Simulation summary

WC predicts that NiAs-type CrSb in P63/mmc has a net magnetic moment of 1.37 μB/atom.
PBE predicts that orthorhombic Fe2CoPt in No. 38 (under uniaxial strain of -1.5% in the [001] direction) has a density of states within about 0.4 eV of the Fermi level of 1.018 states/eV per atom, a spin polarisation near the Fermi level of -49.42 %, a largest spin moment on one atom of 2.822 μB, an energy relative to the unstrained cell of 0.614 meV/atom and a uniaxial stress, positive in tension of -1.341 GPa.
PBEsol predicts that anatase-type ZrO2 (under biaxial strain of +3% in the (001) plane, other dimensions fixed) has an energy relative to the unstrained cell of 31.18 meV/atom and a mean in-plane stress, positive in tension of 11.25 GPa.
r2SCAN predicts that Mn3AlC in Pm-3m (at 10 GPa) has a net magnetic moment of 1.71 μB/atom. Measurements on Mn3AlC (Pm-3m) find a net moment of 0.72 μB/atom (extrapolated to 0 K, from the saturation magnetisation, on an induction-melted alloy).
SevenNet-0 (machine-learned potential) predicts that Cu2FeSn in Amm2 (at 6 GPa) has a volume of 13.6 Å³/atom.
SevenNet-l3i5 (machine-learned potential) predicts that an atomically thin sheet of InOCl (isotropic in-plane strain of +1.2%) has a lowest optical phonon at the zone centre (negative if imaginary) of 70.21 cm⁻¹.
MACE-MPA-0+D3(BJ) (machine-learned potential) gives trigonal Al4Te2SeS in No. 156 (8 GPa) a volume of 22.2 Å³/atom.
PBE predicts that hexagonal SiO2 in No. 180 (under biaxial strain of +3% in the (11-20) plane, other dimensions fixed) has a mean distance to the nearest neighbour of 1.655 Å, a shortest distance from O to its first shell of neighbours of 1.651 Å and a longest distance from O to its first shell of neighbours of 1.658 Å.
WC predicts that an atomically thin sheet of GeBiSbTe4 (isotropic in-plane strain of +1%) has a theoretical band gap of 0.31 eV.
PBE gives trigonal GaAl2Sb3 in No. 156 (under uniaxial strain of +1.2% in the [0001] direction) a mean transverse strain of -0.224 %.
PBE+D3(BJ) predicts that cubic Na3BiSe3 in No. 198 has a hole mass (harmonic mean over directions) of 1.622 m_e.
PET-OMAD-S (machine-learned potential) gives BaCaPd4As4 in I4/mmm a volume of 19.7 Å³/atom.
LAK predicts that an atomically thin sheet of AgInI2 (-1.6% uniaxial strain along the shortest lattice vector) has an electron affinity of 3.17 eV.
rVV10 predicts that GeBiSbS4 in R3m (remark: doubtful: the gap is so narrow that the bands may be inverted) has a hole mass (harmonic mean over directions) of 0.595 m_e.
LDA predicts that rhombohedral Nb4ZrN5 in No. 166 has a volume of 10.6 Å³/atom.
PBE predicts that monoclinic PtPd2NiSi4 in No. 6 (4.5 GPa) has a volume of 14.2 Å³/atom.